Simulation summary

- rhombohedral La$_2$CoGe in R3m: DFT-PBEsol computed band gap 0.0 eV
- Al3B2P5 in R3m: PBE0+SOC computed band gap 2.3 eV
- Ni2Al in I4/mcm, at 8 GPa: DFT (LDA) computed band gap 0.0 eV
- monoclinic Sc$_3$RuPt$_2$ in C2/m: HISS computed band gap 0.0 eV
- HfZr3O8 in I-42m: DFT-HSE06 computed band gap 5.8 eV
- L10 iron platinum in P4/mmm: DFT-HSE06 computed band gap 0.0 eV
- monoclinic Ti$_2$MoC in C2/m, on the lattice of Ti2NbC: DFT-r2SCAN computed band gap 0.0 eV
- rhombohedral strontium zincate in R$\bar{3}$m, at 12 GPa: SCAN+rVV10 computed band gap 3.0 eV; vs lab value: SrZnO2 (Pnma): band gap = 3.95 eV (nanostructure, optical absorption edge)
- AgCuSn in P-6m2, on the lattice of AgCuGa: DFT-PBEsol computed band gap 0.0 eV
- tetragonal CsRbLi$_2$S$_2$ in P4mm: HSE12 computed band gap 4.0 eV
- trigonal Hf$_2$TiS$_6$ in P$\bar{3}$m1, +2% biaxial strain in the (0001) plane, other dimensions held: TASK computed band gap 1.0 eV
- Mg4ZnCd3Hg4 in P-43m: DFT (LDA) computed band gap 0.0 eV
- ordered RbSbS0.5Te0.5Se in P1: DFT (LDA) computed band gap 1.2 eV
- tetragonal Pb$_3$Sn$_2$SeTe$_4$ in I4mm, -1.2% uniaxial strain along [100]: DFT-HSE06 computed band gap 0.4 eV
- Ti5Ir in P4/mmm: HISS+SOC computed band gap 0.0 eV
- monoclinic cadmium orthogermanate in C2/m, on the lattice of Cd2HfO4: DFT-r2SCAN computed band gap 0.5 eV; vs lab value: unstrained Cd2GeO4 (Pnma): band gap = 3.15 eV (powder, photoelectrolysis spectra)
- tetragonal Cu$_3$Ga$_2$Al in P4/mmm, on the lattice of Ni3Ga2Al: DFT-HSE06 computed band gap 0.0 eV
- MoN2 in P63/mmc, at 15 GPa: DFT-HSE06 computed band gap 1.8 eV
- 1T-niobium disulphide in P$\bar{3}$m1: DFT (LDA) computed band gap 0.0 eV; vs lab value: NbS2 (2H, P63/mmc): band gap = 0 eV (a metal, no gap)
- post-aragonite strontium carbonate: MS-PBEl computed band gap 5.2 eV
- L21 Co$_2$MnGa, +1.6% uniaxial strain along [110]: PBEsol+DMFT computed band gap 0.0 eV; vs lab value: unstrained Co2MnGa (L2_1 full Heusler, Fm-3m): band gap = 0 eV (metallic, no gap)
- H4NF in P-43m, +4.5% shear strain between [110] and [001]: LDA (VWN) computed band gap 6.3 eV
- monoclinic CsIS$_2$O in Cm: DFT-HSE06 computed band gap 2.6 eV
- triclinic Li$_6$Cl$_2$I$_3$Br in P1: DFT-r2SCAN computed band gap 4.8 eV